Computed values

KNiP3O9 (space group #146) by MACE-MPA-0 (machine-learned potential) => atomic volume 15.2 A^3/atom [experiment: volume = 14.58 Å³/atom (diffraction)]
LaGa2 (space group #191) by MACE-MPA-0 (machine-learned potential) => atomic volume 24.2 A^3/atom [experiment: volume = 23.71 Å³/atom (diffraction)]
HfSi3C3Sn (space group #8) by PET-OMat-S (machine-learned potential) => atomic volume 14.7 A^3/atom
NbTi3Si3Ge (space group #6) by DFT-PBEsol => atomic volume 14.9 A^3/atom
AgInAsI (space group R3m), -3% biaxial strain in the (11-20) plane by SevenNet-l3i5 (machine-learned potential) => atomic volume 31.7 A^3/atom
OsFeNi6 (space group #12) by DFT-PBE => atomic volume 11.4 A^3/atom
fluorite-type Al2Cu (space group Fm-3m), at 10 GPa by DFT-PBEsol => atomic volume 14.4 A^3/atom [experiment: Al2Cu (I4/mcm) at ambient pressure: volume = 14.96 Å³/atom (diffraction)]
ordered Al0.25Ga0.75N (space group #44) by PBE+D3(BJ) => atomic volume 13.1 A^3/atom
potassium tetrafluoroaurate(III) (space group #140) by SevenNet-l3i5 (machine-learned potential) => atomic volume 18.4 A^3/atom [experiment: volume = 17.01 Å³/atom (diffraction)]
molybdenum(IV) telluride (space group #205) by PET-OMat-S (machine-learned potential) => atomic volume 25.5 A^3/atom [experiment: MoTe2 (P63/mmc): volume = 24.96 Å³/atom (diffraction)]
PdFe2 (space group #194) by DFT-PBEsol => atomic volume 12.9 A^3/atom
Ce2LaO3 (space group #164) by DFT-PBEsol => atomic volume 15.4 A^3/atom
PdCd2Al (space group Pm) by DFT-PBEsol => atomic volume 18.3 A^3/atom
cubic perovskite barium titanium oxide, (110)-plane biaxial strain: -4.5% by rigid-ion Morse (force field) => atomic volume 12.1 A^3/atom [experiment: unstrained BaTiO3 (Pm-3m): volume = 12.89 Å³/atom (diffraction)]
BaMn2As2 (space group I4/mmm), -0.5% biaxial strain in the (001) plane by CHGNet 0.3.0 (machine-learned potential) => atomic volume 21.5 A^3/atom
ordered Ge0.25Si0.75 (space group #160) by DFT-PBE => atomic volume 21.2 A^3/atom
cubic caesium tin bromide, (001)-plane biaxial strain: +2.4% by CHGNet 0.3.0 (machine-learned potential) => atomic volume 42.7 A^3/atom
kotoite-type Mg3B2O6 by PET-MAD-S 1.6 (machine-learned potential) => atomic volume 9.3 A^3/atom [experiment: volume = 9.29 Å³/atom (diffraction)]
zinc-blende InAs (space group F-43m), -0.8% biaxial strain in the (001) plane by DFT (LDA) => atomic volume 27.2 A^3/atom [experiment: unstrained InAs (F-43m): volume = 27.79 Å³/atom (diffraction)]
scandium orthoniobate (space group #115) by MACE-MPA-0 (machine-learned potential) => atomic volume 10.9 A^3/atom
SnPbSeTe (space group #123), +1.5% uniaxial deformation along [001] by DFT-r2SCAN => atomic volume 31.5 A^3/atom
ordered Ge0.8Si0.2 (space group #119) by DFT (LDA) => atomic volume 21.3 A^3/atom
B1 magnesium monoxide by PBE+D3(BJ) => atomic volume 9.6 A^3/atom [experiment: volume = 9.35 Å³/atom (300 K, diffraction)]
NbSn2 (space group #70) by DFT-r2SCAN => atomic volume 22.5 A^3/atom [experiment: volume = 22.19 Å³/atom (diffraction)]
K3SbCl6 (space group #225) by DFT-PBEsol => atomic volume 33.8 A^3/atom
wurtzite indium monoantimonide, (0001)-plane biaxial strain: -1% by DFT-PBEsol => atomic volume 34.0 A^3/atom [experiment: unstrained InSb (F-43m): volume = 33.98 Å³/atom (diffraction)]
RbZnMnF6 (space group #74) by PBE+U => atomic volume 16.2 A^3/atom
RuCoNiSi6 (space group #107) by DFT-PBE => atomic volume 13.7 A^3/atom
ordered Zr0.25Ti0.75O2 (space group #65) by DFT-r2SCAN => atomic volume 11.0 A^3/atom
Bi3InS3Se3 (space group #160), (001)-plane biaxial strain: +2% by PBE+D3(BJ) => atomic volume 26.4 A^3/atom
ErNi4As12 (space group #204) by DFT-PBE => atomic volume 18.0 A^3/atom
TaMo (space group #65) by PET-MAD-S 1.6 (machine-learned potential) => atomic volume 16.8 A^3/atom